With r2SCAN+rVV10, we obtain for In2Se [P-3m1] a modulus of rigidity (G) of 18 GPa and a tensile modulus of 47 GPa.
With DFT-PBEsol, we obtain for Pt2TiZr [P-1] a formation energy per atom of -0.98 eV atom⁻¹.
With DFT (r2SCAN), we obtain for olivine-type Mn2GeTe4 a mass density of 5.60 g/cm^3, an energy relative to the most stable decomposition products of 33 meV/atom and a cohesive energy of the solid of 3.11 eV atom⁻¹.
Calculations on the (10-14) facet of MoBO3 [R-3c] with DFT (r2SCAN) yield a valence band maximum below the vacuum level of 4.62 eV.
Calculations on Mn13Zn10CuTe24 [C222] with r2SCAN+rVV10 yield a modulus of rigidity (G) of 15 GPa and a tensile modulus of 40 GPa.
Calculations on AgHg2InS4 [I-42m] with DFT (r2SCAN) yield an average volume per atom of 25.3 Å^3/atom.
Calculations on CrNdOSeS [C2/m] (temperature: 300) with hybrid DFT (HSE06) (remark: without scattering by spins) yield a largest principal value of the lattice thermal conductivity tensor at 300 K (HSE06, phonon BTE) of 10.76 W/mK, an average isotopically pure lattice thermal conductivity at 300 K (BTE, HSE06) of 7.88 W/mK, an a-axis lattice thermal conductivity at 300 K (BTE, HSE06) of 6.37 W/mK, a bb component of the lattice thermal conductivity tensor at 300 K (BTE with HSE06 force constants) of 10.76 W/mK and a lattice thermal cond. κ_latt ∥ c (T = 300 K, HSE06, Boltzmann eq.) of 5.63 W/mK.
Calculations on AlY3GeSi4 [I4_1md] with DFT (r2SCAN) yield a mass density of 4.41 g/cm^3, an energy relative to the most stable decomposition products of 97 meV/atom, a cohesive energy of the solid of 4.85 eV atom⁻¹ and a DOS at the Fermi level of 0.33 per eV per atom.
With DFT (r2SCAN), we obtain for W5PtC4 [P-6m2] a modulus of rigidity (G) of 234 GPa and a tensile modulus of 580 GPa.
With r2SCAN+rVV10, we obtain for Ag3CuMg4Sb4 [I-4c2] a formation energy per atom of -0.25 eV atom⁻¹.
Calculations on Sc3B4S [R-3m] with DFT (r2SCAN) yield a bulk modulus B of 165 GPa.
Calculations on Ba4SrFeW2O12 [P2/m] with r2SCAN+U yield an average volume per atom of 14.7 Å^3/atom.
Calculations on PbGeTeSe [R3m] with DFT (r2SCAN) yield a r2SCAN electronic dielectric constant of 22.81.
With r2SCAN+rVV10, we obtain for Ti2ZrO [Cmmm] an average volume per atom of 14.7 Å^3/atom.
Calculations on CaLi2O [P3m1] with DFT (r2SCAN) yield a formation energy per atom of -1.53 eV atom⁻¹.
Calculations on Ga6LiSi [Imma] with r2SCAN+rVV10 yield a mass density of 4.50 g/cm^3, an energy relative to the most stable decomposition products of 37 meV/atom and a cohesive energy of the solid of 3.17 eV atom⁻¹.
With phonons at Γ and the response to a field (r2SCAN), we obtain for CoVSi [F-43m] (temperature: 300, bands: hse06, carriers: holes, doping: 19) a total (electronic + ionic) dielectric constant passed to AMSET of 39.4 and an effective polar phonon frequency in energy units of 50 meV.
Calculations on Ni2CaSi2 [I4/mmm] with DFT (r2SCAN) yield a ρ(300 K) for 8 nm × 8 nm wire from r2SCAN of 22.1 μΩ cm.
With DFT (r2SCAN), we obtain for magnesium fluoride [Pa-3] a maximum directional lattice thermal conductivity at 300 K from the Boltzmann transport equation with r2SCAN of 9.76 W/mK.
Calculations on Pt5Te6 [R-3m] (spin-orbit: if heavy) with the Boltzmann equation for a metal (r2SCAN, scaled by Ziman's formula, with PBEsol's spin-orbit correction) yield a phonon contribution to the resistivity at 77 K from Ziman's formula with the r2SCAN functional and any spin-orbit coupling (SOC) correction of 5.26 μΩ cm.
With r2SCAN+U, we obtain for the (10-10) surface of 2H-CuInO2 [P63/mmc] a valence band maximum below the vacuum level of 5.51 eV.
Calculations on cubic dysprosium oxide with DFT (r2SCAN) yield an average volume per atom of 14.9 Å^3/atom. Experimentally, it has a volume of 15.01 Å³/atom (diffraction).
Calculations on HfMnLa2O6 [P2_1/c] (temperature: 300) with Boltzmann equation in r2SCAN+U (remark: without scattering by spins) yield an isotropically averaged lattice contribution to the thermal conductivity at 300 K (DFT+U, r2SCAN functional) of 2.89 W/mK, a lattice thermal conductivity along the least conductive direction at 300 K (BTE, r2SCAN+U) of 2.70 W/mK and a κ_L,max/κ_L,min at 300 K from the r²SCAN+U phonon BTE of 1.18.
With Boltzmann equation in r2SCAN, we obtain for WSn4O11 [P-1] a Wigner coherence term as a fraction of the total lattice thermal conductivity at 300 K (r2SCAN, Boltzmann transport) of 3.20 %, a ratio of largest to smallest principal lattice thermal conductivity at 300 K from the phonon Boltzmann equation at the r²SCAN level of 1.77, a lattice thermal conductivity along the least conductive direction at 300 K (r2SCAN) of 8.80 W/mK, a mean fractional phonon linewidth at T = 300 K from r²SCAN Boltzmann transport calculations of 0.95 % and an average lattice thermal conductivity at 300 K from the Boltzmann transport equation with r2SCAN of 12.42 W/mK.